Simulation summary

Sb6WO12 (space group #148)
functional: PBEsol
volume: 15 A^3/atom

orthorhombic HgO
functional: rev-vdW-DF2
volume: 17 A^3/atom
expt.: volume = 16.07 Å³/atom (diffraction)